{"formula": "BaEu3O4", "sg": "Pm-3m, cubic", "xc": "PBEsol+U", "net magnetic moment μ [μB/atom]": 2.62}
{"formula": "YNbO4", "sg": "I-4m2", "xc": "r²SCAN", "atomic volume [Å^3/atom]": 14.7, "observed": "YNbO4 (C2/c): volume = 12.22 Å³/atom (diffraction)"}
{"formula": "SnW3Se6Te2", "case": "sheet", "xc": "GGA-PBEsol", "remark": "doubtful", "VBM depth below vacuum [eV]": 4.59}
{"formula": "YSc2N3", "sg": "C2/m, monoclinic", "xc": "GGA-PBE", "softest optical mode frequency at q = 0 (negative if unstable) [cm⁻¹]": 145.8}
{"formula": "CuSnZnO3", "sg": "P4mm", "xc": "rev-vdW-DF2", "atomic volume [Å^3/atom]": 15.1}
{"formula": "HfCrN2", "sg": "P-6m2, hexagonal", "xc": "r²SCAN", "net magnetic moment μ [μB/atom]": 0.58}
{"formula": "barium titanium trisulfide (BaTiS3)", "sg": "R3m, rhombohedral", "xc": "MACE-MPA-0 (machine-learned potential)", "bulk elastic modulus [GPa]": 55, "observed": "BaTiS3 (P63/mmc): bulk modulus = 55.4 GPa (powder, synchrotron XRD in a diamond anvil cell)"}
{"formula": "Sc3In2Al3N8", "sg": "C2/m", "case": "C2/m order with 33% unlike pairs", "xc": "GGA-PBEsol", "cell length a [angstrom]": 9.772, "b [angstrom]": 4.433, "cell parameter along the c axis [angstrom]": 8.712, "mass per unit volume [g/cc]": 5.473, "mean nearest-neighbour distance [angstrom]": 2.106, "conventional unit cell angle β [°]": 116.3}
{"formula": "HfTiV2O8", "sg": "P2, monoclinic", "xc": "rVV10", "remark": "doubtful: it includes the strain energy of another functional's geometry", "formation energy per atom [eV atom⁻¹]": -2.97}
{"formula": "MnS", "sg": "I-4m2", "case": "-1.5% biaxial strain in the (001) plane", "xc": "GGA-PBE", "cell length a [angstrom]": 3.854, "cell parameter along the c axis [angstrom]": 5.489, "mass per unit volume [g/cc]": 3.545, "mean nearest-neighbour distance [angstrom]": 2.365, "shortest Mn–X distance (X in the first shell) [angstrom]": 2.365, "distance from Mn to its farthest first-shell neighbor [angstrom]": 2.365, "observed": "unstrained MnS (alabandite, Fm-3m): density = 4.054 g/cm³"}
{"formula": "perovskite KMgF3", "sg": "Pm-3m", "case": "+2% biaxial strain in the (001) plane", "xc": "GGA-PBEsol", "εs": 7.7, "observed": "unstrained KMgF3 (Pm-3m): static permittivity = 5.39 (single crystal, infrared reflectivity at room temperature)"}
{"formula": "Mg2GeO4", "sg": "Fd-3m", "xc": "GGA-PBEsol", "direction-averaged hole mass mh (harmonic mean) [m0]": 0.891}
{"formula": "GaB3SbAs3", "sg": "Ima2, orthorhombic", "xc": "PBE+D3(BJ)", "remark": "doubtful: it includes the strain energy of another functional's geometry", "energy per atom referenced to the R3m atomic arrangement [meV per atom]": 11.03}
{"formula": "In2GaAs3", "sg": "P3m1", "xc": "PET-MAD-S 1.6 (machine-learned potential)", "formation energy per atom [eV atom⁻¹]": -0.38}
{"formula": "InNaO", "sg": "P4/mmm, tetragonal", "xc": "GGA-PBEsol", "formation energy per atom [eV atom⁻¹]": -0.96}
{"formula": "theta-aluminum(III) oxide", "xc": "GGA-PBEsol", "direction-averaged hole mass mh (harmonic mean) [m0]": 4.152}
{"formula": "SnHfSi2O8", "sg": "Pm, monoclinic", "case": "Pm atomic arrangement with 44% mixed pairs", "xc": "HSE06", "remark": "doubtful: a label or description may not fit the structure that was computed", "ΔE relative to the Pm ordered structure (22% unlike pairs) [meV per atom]": 0.000}
{"formula": "Zr5Al2C3", "sg": "R-3m, rhombohedral", "case": "(0001)-plane biaxial strain: +1%, cell clamped out of plane", "xc": "GGA-PBEsol", "calculated bandgap [eV]": 0.00}
{"formula": "KAlMo2O8", "sg": "P-3m1", "xc": "GGA-PBEsol", "cell length a [angstrom]": 5.559, "cell parameter along the c axis [angstrom]": 7.043, "mass per unit volume [g/cc]": 3.400, "mean nearest-neighbour distance [angstrom]": 1.859, "shortest Mo–X distance (X in the first shell) [angstrom]": 1.727, "distance from Mo to its farthest first-shell neighbor [angstrom]": 1.779, "observed": "a = 5.545, c = 7.07 Å, density = 3.42 g/cm³ (directly measured density)"}
{"formula": "Mn7FeNi8", "sg": "Fmmm", "case": "-1% uniaxial strain along [100]", "xc": "GGA-PBE", "distance from Ni to its farthest first-shell neighbor [angstrom]": 3.117, "average strain perpendicular to the loading direction [%]": 0.410}
{"formula": "Ga2Al2Sb3P", "sg": "P3m1", "case": "-3% biaxial strain in the (0001) plane", "xc": "GGA-PBEsol", "cell length a [angstrom]": 4.080, "cell parameter along the c axis [angstrom]": 14.08, "mass per unit volume [g/cc]": 4.825, "mean nearest-neighbour distance [angstrom]": 2.505, "shortest Al–X distance (X in the first shell) [angstrom]": 2.450, "distance from Al to its farthest first-shell neighbor [angstrom]": 2.672}
{"formula": "AlW3", "sg": "Fm-3m, cubic", "xc": "SevenNet-0 (machine-learned potential)", "formation energy per atom [eV atom⁻¹]": -0.09}
{"formula": "Ag2Nb2O3Se3", "sg": "R3", "xc": "GGA-PBE", "formation energy per atom [eV atom⁻¹]": -1.04}
{"formula": "AgNaO", "sg": "P4/mmm, tetragonal", "xc": "GGA-PBEsol", "atomic volume [Å^3/atom]": 15.5, "observed": "AgNaO (I-4m2): volume = 17.37 Å³/atom (diffraction)"}
{"formula": "Ti3C2Si MAX phase", "case": "[1-100] axis strained uniaxially by +1%", "xc": "GGA-PBE", "calculated bandgap [eV]": 0.00, "observed": "unstrained Ti3C2Si (P63/mmc): band gap = 0 eV (a metal, no gap)"}
{"formula": "dithallium oxide (Tl2O)", "case": "sheet, -3% in-plane biaxial strain", "xc": "GGA-PBEsol", "VBM depth below vacuum [eV]": 4.86}
{"formula": "B19 AuCd", "sg": "Pmma", "xc": "TPSS", "electronic density of states near the Fermi level (within about 0.2 eV) [states/eV per atom]": 0.299, "mean Fermi velocity ⟨vF⟩ [10⁵ m/s]": 11.64}
{"formula": "SbNbC2", "sg": "P6_3mc, hexagonal", "case": "under 1 GPa", "xc": "PBE+D3(BJ)", "atomic volume [Å^3/atom]": 17.5}
{"formula": "ZrTi2CrC4", "sg": "C2/m, monoclinic", "xc": "PET-OMat-S (machine-learned potential)", "Voigt–Reuss–Hill shear modulus [GPa]": 145.8, "Young's modulus E in the Hill approximation [GPa]": 360.2, "νH": 0.236, "longitudinal wave speed cL in a polycrystal [km s⁻¹]": 8.627, "shear sound speed (polycrystalline) [km s⁻¹]": 5.074, "elastic Debye temperature θD [K]": 764.0}
{"formula": "cubic tungstia", "xc": "PET-MAD-S 1.6 (machine-learned potential)", "atomic volume [Å^3/atom]": 13.7, "observed": "WO3 (P21/c): volume = 13.22 Å³/atom (diffraction)"}
{"formula": "Hf3Si3N8", "sg": "P-6, hexagonal", "xc": "GGA-PBE", "atomic volume [Å^3/atom]": 13.8}
{"formula": "WMo3Se8", "sg": "P-6m2, hexagonal", "case": "applied [0001]–[11-20] shear of +1.5%", "xc": "PBE0", "calculated bandgap [eV]": 1.85}